Computed values

## CdSe in P42/mnm
vdW-DF3-opt2 results
mean atomic volume: 30.0 Å³/atom
experiment: CdSe (P63mc): volume = 28.05 Å³/atom (diffraction)

## rhombohedral HgPb₃STe₃ in R3m
LDA results
mean atomic volume: 38.1 Å³/atom

## tetragonal PbSiN₂ in I4̄2d
HSE06 results
calculated smallest valence-to-conduction band gap at the same k-point: 1.550 eV

## B1 AlN, -1% biaxial strain in the (110) plane
r2SCAN results
remark: without LO-TO splitting
highest phonon wavenumber at q = 0 (without LO–TO splitting): 516 1/cm
experiment: AlN (F-43m): highest zone-centre phonon = 646 cm⁻¹ (film, infrared spectroscopic ellipsometry)

## tetragonal CsPb₂F₅ in I4/mmm, -0.8% uniaxial strain along [100]
PBEsol results
mean atomic volume: 19.3 Å³/atom

## rhombohedral RbNaLiP in R3m
PBEsol results
second-order elastic constant C44: 4.54 GPa
VRH Poisson's ratio: 0.262
longitudinal sound velocity vl (polycrystalline): 3.710 km/s
speed of sound (shear waves, polycrystal): 2.108 km/s
Debye temperature from elastic constants: 230.2 K

## rhombohedral InGeTe in R3̄m, on the lattice of InSnTe
r²SCAN+rVV10 results
remark: without LO-TO splitting
highest phonon wavenumber at q = 0 (without LO–TO splitting): 223 1/cm

## trigonal Sn₃Ge₈Pb in P3m1
PBEsol results
enthalpy of formation: 0.12 eV atom⁻¹

## orthorhombic Au₂ZnSiS₄ in Pmn2₁, -3.6% biaxial strain in the (001) plane
PBEsol results
mean atomic volume: 19.3 Å³/atom

## trigonal Nb₂C in P3̄m1
rSCAN results
mean atomic volume: 14.1 Å³/atom

## ZnS2C2O6F6 in R-3
rVV10 results
enthalpy of formation: -1.48 eV atom⁻¹

## BaCdO2 in R-3m
LDA results
remark: without LO-TO splitting
highest phonon wavenumber at q = 0 (without LO–TO splitting): 420 1/cm